First-principles data

- Sn2GeTe3 (P-3m1), uniaxial [1-100] strain of +2.4%: LDA strain averaged over the two transverse directions -0.845 %
- lanthanum rhenium cobalt oxide (La5Re3CoO16) (P-1): PBE+U length of lattice vector a 5.689 Å, b 5.690 Å, c 10.24 Å; vs experiment: c = 10.182 Å (powder diffraction, on the paper's own axes)
- phosphorus(V) sulfide (P2S5) (Fdd2): SevenNet-l3i5+D3(BJ) (machine-learned potential) E_f -0.19 eV atom⁻¹; vs experiment: P4S10 (P-1): formation enthalpy = -308.9 kJ/mol (298 K)
- aluminium nitride (AlN), +1.5% biaxial strain parallel to (0001): PBE (remark: without LO-TO splitting) highest phonon wavenumber at q = 0 (without LO–TO splitting) 697 cm^-1; vs experiment: AlN (F-43m): highest zone-centre phonon = 646 cm⁻¹ (film, infrared spectroscopic ellipsometry)
- AgCoO2 (P63mc): PBE calculated density 7.506 g cm⁻³, ⟨d_NN⟩ 2.111 Å, length of lattice vector a 2.849 Å, c 12.52 Å, smallest separation between any silver atom and another atom 2.705 Å
- cubic strontium disilicide, -4.5% biaxial strain parallel to (111): r2SCAN cell volume per atom 21.8 A^3/atom; vs experiment: unstrained SrSi2 (P4332): volume = 23.26 Å³/atom (diffraction)
- ordered Mg0.5Zn0.5O (P3m1), +1% biaxial strain parallel to (0001): rigid-ion Morse (force field) strain energy per atom 1.018 meV per atom, mean in-plane stress σ_∥ (positive = tensile) 1.323 GPa
- chromium monosilicide (CrSi) (P63/mmc), FM ordering: PBE E_f 0.46 eV atom⁻¹; vs experiment: CrSi (P213): formation enthalpy = -53.6 kJ/mol
- stannic sulfide (SnS2) (I-42d): PBEsol+D3 calculated direct gap E_g,dir 1.415 eV; vs experiment: SnS2 (P-3m1): smallest direct gap = 2.88 eV (optical measurement)
- hexagonal Mg2Ni (P6222): WC electronic density of states near the Fermi level (within about 0.4 eV) 0.492 states/eV per atom
- ScAlGa2N4 (Pm): PET-OMat-S+D3(BJ) (machine-learned potential) cell volume per atom 11.9 A^3/atom
- InNbO2Te2 (P21), uniaxial [001] strain of +1%: PET-OMat-S (machine-learned potential) cell volume per atom 23.1 A^3/atom
- Fe2Mn3Ni3 intermetallic (P-4m2), in the Fe2Pt3Ni3 lattice: PBE largest local spin magnetic moment μ_spin 3.437 Bohr magnetons
- GaS, sheet, +1.5% uniaxial strain in its plane, at right angles to a shortest lattice vector: PBE+SOC ionization energy 6.23 eV
- zinc tin oxide (ZnSnO2) (P4/nmm): LDA calculated VBM–CBM gap 0.99 eV
- TiWRu3Ni3 intermetallic (Pmm2), +3% biaxial strain parallel to (100): PBE largest Ti–ligand distance in the first coordination shell 2.793 Å, perpendicular strain ε_⊥ along the (100) normal -3.838 %
- CdTiPAs (R3m), (0001) plane strained biaxially by +2%, remaining dimensions unchanged: PBEsol strain energy per atom 8.378 meV per atom, mean in-plane stress σ_∥ (positive = tensile) 3.011 GPa
- ordered InGa0.5Al0.5O3 (R3), -0.8% biaxial strain parallel to (0001): WC calculated direct gap E_g,dir 2.037 eV
- 24R-carborundum, -1.5% biaxial strain parallel to (0001): PET-MAD-S 1.6+D3(BJ) (machine-learned potential) strain energy per atom 8.288 meV per atom, mean in-plane stress σ_∥ (positive = tensile) -8.907 GPa
- TaSi5C3Ge3 (P3m1): r2SCAN calculated VBM–CBM gap 0.00 eV
- In6PAs4Sb (P3m1), uniaxial [0001] strain of +2.4%: PBE length of lattice vector a 4.375 Å, c 22.11 Å, calculated density 5.171 g cm⁻³, ⟨d_NN⟩ 2.686 Å, minimum distance from As to its nearest neighbors 2.692 Å, largest As–ligand distance in the first coordination shell 2.719 Å
- lanthanum lutetium aluminum oxide (LaLuAl2O6) (I-42m), +2.4% biaxial strain parallel to (100): PBEsol m_h* (harmonic average over directions) 0.913 m_0, mean in-plane stress σ_∥ (positive = tensile) 9.462 GPa
- Nb2CN (Pmm2), +1% biaxial strain parallel to (100): PBE cell volume per atom 11.4 A^3/atom
- scandium indium nitride (Sc2InN3) (Immm), -3% [010] uniaxial strain, lateral dimensions fixed: PBE ⟨d_NN⟩ 2.222 Å, minimum distance from In to its nearest neighbors 2.225 Å, largest In–ligand distance in the first coordination shell 2.361 Å